Calculated properties

MnPd5 in Cmmm, (010) surface by DFT (r2SCAN) -> E_surf 1.6 J m⁻²
CaThI6 in P-31c, #163 by hybrid DFT (HSE06) -> calculated VBM–CBM gap 4.0 eV
alpha-cobalt(II) metavanadate in C2/m, #12 by r2SCAN+U -> calculated density 4.24 g cm⁻³, decomposition energy (negative if stable) -4 meV per atom
Sr2TeCl2 in P-3m1 by diffusion Monte Carlo on cohesion (with LDA's fixed nodes) -> atomisation energy per atom calculated with diffusion QMC 4.23 eV per atom
Ca2Mn2C3 in C2/m by DFT (r2SCAN) -> volume 13 Å³/atom
Zr2Mn3Ni in R-3m, #166 by DFT (r2SCAN) -> shear modulus μ 82 GPa, E 198 GPa
CrP4 in C2/c by DFT (r2SCAN) -> net magnetization 0.0 Bohr magnetons per atom
spinel magnesium thioaluminate by DFT (r2SCAN) -> volume 19 Å³/atom; vs expt.: MgAl2S4 (Pnma): volume = 19.10 Å³/atom (diffraction)
TiMo7 in Im-3m, #229 by DFT (r2SCAN) -> shear modulus μ 110 GPa, E 289 GPa
quaternary Heusler MnCoRhSn by DFT (r2SCAN) -> largest atomic magnetic moment 3.72 μB, μ_0M_s 1.04 T, unsigned degree of spin polarisation at E_F 43 %, energy advantage of parallel spin alignment over the best alternative arrangement 145 meV per magnetic atom; vs expt.: saturation moment per atom = 1.208 μB (5 K, SQUID magnetometry)
LuFe6Sn6(11-20) surface in P6/mmm, #191 by DFT (r2SCAN) -> work function φ 4.0 eV
zinc-blende boron monophosphide in F-43m, #216 by AFQMC on cohesion (with the RPA's size correction) -> auxiliary-field QMC cohesive energy E_coh 5.26 eV per atom, fraction of the cohesive energy due to electron correlation 35.3 %; vs expt.: cohesive energy = 5.14 eV per atom (with the zero-point energy taken out)
Fe5Ni7 in P4/mmm, #123 by DFT (r2SCAN) -> volume 11 Å³/atom
MgZn3O4 in Cm by DFT (r2SCAN) -> incompressibility 143 GPa
K2PbF4 in Pbam by DFT (r2SCAN) -> net magnetization 0.0 Bohr magnetons per atom
Y3Al5O12 garnet by G0W0 from r2SCAN (with r2SCAN's spin-orbit coupling added) -> smallest direct bandgap in single-shot GW (G₀W₀) with spin–orbit effects 7.41 eV, calculated offset of the smallest direct gap above the band gap in G0W0 with SOC 0.00 eV
Mn3Fe5(221) surface in Cmmm, #65 by DFT (r2SCAN) -> work function φ 4.6 eV
Ca2V3O8 in C2/m by r2SCAN+U -> incompressibility 132 GPa
ordered Ba1.5Sr0.5SnO3 in P-3m1, #164 by DFT (r2SCAN) -> formation enthalpy -2.5 eV per atom
NaHoCl4 in P-1, #2 by r2SCAN+rVV10 -> incompressibility 27 GPa
lithium oxide bromide antiperovskite by DFT (r2SCAN) -> calculated density 3.14 g cm⁻³, decomposition energy (negative if stable) 40 meV per atom, crystal binding energy relative to isolated atoms 3.63 eV per atom
rhombohedral Mn5Al8(10-11) surface by DFT (r2SCAN) -> E_surf 1.4 J m⁻²
VMnB3 in Cmcm, (131) surface by DFT (r2SCAN) -> work function φ 4.7 eV
La2Rh5B4(010) surface in Fmmm, #69 by DFT (r2SCAN) -> E_surf 1.6 J m⁻²